Computed values

| Compound | Space group | Case | Functional | Remark | Result | experimental value |
|---|---|---|---|---|---|---|
| HgGeS2 | - | two-dimensional (2D) nanosheet, constrained to the HgGeSe2 lattice | hybrid DFT (HSE06) | doubtful | electron affinity 5.27 eV | - |
| V2S5 | Cmmm | started as Cmmm | DFT (r2SCAN) | - | net moment 0.01 μB/atom | - |
| orthorhombic Sr2FeGaO5 | #69 | - | DFT (r2SCAN) | - | net moment 0.00 μB/atom | - |
| orthorhombic TiTaSiGe | #59 | (100)-plane biaxial strain: +1.2% | DFT (r2SCAN) | - | density of states within about 0.2 eV of the Fermi level 0.410 states/eV per atom; energy relative to the unstrained cell 3.128 meV/atom; mean in-plane stress, positive in tension 2.731 GPa | - |
| Ru3Co4Ni | Amm2 | - | DFT-LDA | - | density of states within about 0.2 eV of the Fermi level 1.205 states/eV per atom; spin polarisation near the Fermi level -4.79 %; largest spin moment on one atom 1.422 μB | - |
| orthorhombic In4O4TeSe | #65 | - | DFT (r2SCAN) | - | density of states within about 0.2 eV of the Fermi level 0.199 states/eV per atom | - |
| orthorhombic Cr3BSb | #63 | - | DFT (PBE) | - | lattice constant a 3.027 Å; lattice constant b 10.96 Å; lattice constant c 8.018 Å | - |
| AgBiPCl | - | two-dimensional (2D) nanosheet, under an in-plane biaxial strain of +2% | DFT-LDA | - | lowest optical phonon at the zone centre (negative if imaginary) 39.97 cm⁻¹ | - |
| rhombohedral Sc2InAlO6 | #146 | (0001)-plane biaxial strain: +2%, cell clamped out of plane | MACE-MPA-0 (machine-learned potential) | - | energy relative to the unstrained cell 11.89 meV/atom; mean in-plane stress, positive in tension 8.085 GPa | - |
| monoclinic CoPt4Pd3Si8 | #6 | +2.4% axial strain in the [100] direction | DFT (r2SCAN) | - | longest distance from Si to its first shell of neighbours 2.832 Å; mean transverse strain -0.771 % | - |
| orthorhombic KNaTe | #62 | - | DFT (PBEsol) | - | lowest optical phonon at the zone centre (negative if imaginary) 53.40 cm⁻¹; mean electronic relative permittivity 4.523; long-wavelength refractive index (mean over directions) 2.127 | - |
| Fe2TiO5 | Cmc21 | +1.5% uniaxial strain along [100] | revPBE | - | net moment 0.00 μB/atom | - |
| tetragonal Ti2CoCu | #123 | (100)-plane biaxial strain: +2% | SevenNet-0 (machine-learned potential) | - | volume 13.6 Å³/atom | - |
| rock-salt InN | #225 | (001)-plane biaxial strain: +0.8% | DFT (PBEsol) | - | energy relative to the unstrained cell 1.270 meV/atom; mean in-plane stress, positive in tension 2.202 GPa | - |
| anatase HfO2 | I41/amd | - | DFT-LDA | - | lowest optical phonon at the zone centre (negative if imaginary) 118.5 cm⁻¹; mean electronic relative permittivity 4.165; long-wavelength refractive index (mean over directions) 2.041; birefringence (extraordinary less ordinary index) -0.026 | HfO2 (phase not stated): electronic permittivity 4 (from refractive index squared), refractive index 1.95 (infrared) |
| orthorhombic LaCo5 | #66 | -3.6% axial strain in the [010] direction | DFT-LDA | - | volume 13.1 Å³/atom | unstrained LaCo5 (P6/mmm): volume 14.96 Å³/atom (diffraction) |